Q: What does HSE06@PBE give for In2Sn2O7 (space group Fd-3m) (at 6 GPa)?
A: The calculated bandgap is 2.19 eV.

Task: estimate the PBEsol result for SnSi3O8 (space group C2/m) (Cm order).
Answer: calculated bandgap 3.47 eV

Q: What does HSE06@PBE give for rutile germanium dioxide?
A: The calculated bandgap is 2.96 eV.
In the lab, it shows a band gap of 4.68 eV (rutile, 10 K, optical absorption).

Task: estimate the optB88-vdW result for WSSe (space group P-6m2) (P-6m2 order with 0% unlike pairs).
Answer: calculated bandgap 0.84 eV
When WSSe (P3m1) is measured, the optical gap is 1.89 eV (film, 1 layer, 4 K, reflectance contrast and photoluminescence).

Q: What does PBE0@PBE give for a sheet of PbZnTe2 (+1% biaxial strain in its plane)?
A: The calculated bandgap is 2.15 eV.

Task: estimate the GW (G₀W₀@PBE) result for InAlPSb (space group No. 25) (+1% biaxial strain in the (001) plane).
Answer: calculated bandgap 0.66 eV

Task: estimate the PBE0@PBE result for InGaAlN3 (space group No. 8).
Answer: calculated bandgap 3.09 eV

Q: What does PBE give for YNiSb (space group No. 216)?
A: The calculated bandgap is 0.28 eV.

Q: What does HSE06@PBE give for CO2 (space group Ima2) (+2% biaxial strain in the (010) plane)?
A: The calculated bandgap is 9.23 eV.

Task: estimate the HSE06@PBE result for BaPbSn2O6 (space group No. 123).
Answer: calculated bandgap 2.86 eV

Task: estimate the PBEsol result for Mn3ZnC (space group No. 221).
Answer: calculated bandgap 0.00 eV

Task: estimate the LDA result for Sn3Si5 (space group No. 160) (-1% biaxial strain in the (0001) plane).
Answer: calculated bandgap 0.00 eV

Q: What does PBEsol+U give for cubic cadmium fluoride?
A: The calculated bandgap is 2.74 eV.
In the lab, CdF2 (Fm-3m) shows a band gap of 8.0 eV (approximate value).

Task: estimate the PBE result for selenium (Se) (space group No. 12) (at 1 GPa).
Answer: calculated bandgap 0.00 eV
As measured, Se (grey (trigonal), P3121) at ambient pressure has a band gap of 1.8 eV.

Task: estimate the PBE+D3(BJ) result for Hg3S2Se (space group No. 5) (+2% biaxial strain in the (001) plane, other dimensions held).
Answer: calculated bandgap 1.11 eV

Task: estimate the WC result for In3P2As (space group P3m1) (+2% biaxial strain in the (0001) plane).
Answer: calculated bandgap 0.17 eV

Task: estimate the rev-vdW-DF2 result for Li2N3 (space group No. 12).
Answer: calculated bandgap 0.00 eV

Q: What does rev-vdW-DF2 give for CdSnO2 (space group P4mm) (at 1 GPa)?
A: The calculated bandgap is 0.47 eV.

Task: estimate the HSE06@PBE result for W2Mo2S7Te (space group P3m1).
Answer: calculated bandgap 0.81 eV

Q: What does HSE06 give for a sheet of InSb3Te6?
A: The calculated bandgap is 0.61 eV.

Q: What does PBE give for NbVW2Ge4Si4 (space group No. 47) (+4.5% shear strain between [010] and [100])?
A: The calculated bandgap is 0.00 eV.

Q: What does PBE0 give for Ga2AsSb (space group No. 115) (remark: doubtful: the run may have ended in a false, metastable or unconverged electronic or spin state)?
A: The calculated bandgap is 0.00 eV.
In the lab, GaAs0.5Sb0.5 (alloy, F-43m) shows a band gap of 0.81 eV.

Task: estimate the rev-vdW-DF2 result for ZrTi3Se5Te3 (space group P3m1).
Answer: calculated bandgap 0.00 eV

Q: What does PW91 give for lonsdaleite (C) (space group P63/mmc) (-4.5% biaxial strain in the (10-10) plane)?
A: The calculated bandgap is 2.88 eV.
When unstrained C (diamond, Fd-3m) is measured, the band gap is 5.33 eV.

Q: What does LDA give for CoAgO4 (space group No. 38)?
A: The calculated bandgap is 0.00 eV.

Task: estimate the HSE06@PBE result for Li2TaNbO6 (space group No. 83) (at 6 GPa).
Answer: calculated bandgap 3.93 eV

Task: estimate the PBE+D3 result for rutile magnesium fluoride (-4.5% uniaxial strain along [100], other dimensions held).
Answer: calculated bandgap 7.26 eV
Experiment gives unstrained MgF2 (P42/mnm) a band gap of 12.2 eV.

Task: estimate the RPBE result for 4H-silicon carbide (space group No. 186) (+2.4% biaxial strain in the (0001) plane, other dimensions held).
Answer: calculated bandgap 2.13 eV
As measured, unstrained SiC (4H polytype, P63mc) has a band gap of 3.26 eV.

Task: estimate the HSE06@PBE result for Hf2SnPtS8 (space group No. 10) (-2.4% uniaxial strain along [100], other dimensions held).
Answer: calculated bandgap 1.42 eV

Q: What does HSE06 give for AlB2N3 (space group No. 155) (at 2 GPa)?
A: The calculated bandgap is 3.28 eV.

Task: estimate the r2SCANh result for Sr2ZrTiO6 (space group No. 87).
Answer: calculated bandgap 3.99 eV

Q: What does HSE06@PBE give for a 2D slab of antimony telluride (Sb2Te3)?
A: The calculated bandgap is 1.15 eV.